Compound & Space group & expt. & Functional & Remark & Result \\
\hline
K2HfI6 & P-3 & - & rev-vdW-DF2 & - & calculated lowest direct bandgap 2.27 eV \\
cubic CsO₃Pa(311) surface & Fd3̄m, #227 & - & r2SCAN+rVV10 & - & surface energy σ 1.13 J/m^2 \\
tetragonal CsPb2Cl5 & I4/mcm & volume 30.19 Å³/atom (223 K, diffraction) & DFT-r2SCAN & - & atomic volume 31.2 Å^3/atom \\
orthorhombic OSe₂W(310) surface & Cmme, #67 & - & r2SCAN+rVV10 & perhaps lowered by a distortion & surface energy σ 0.15 J/m^2 \\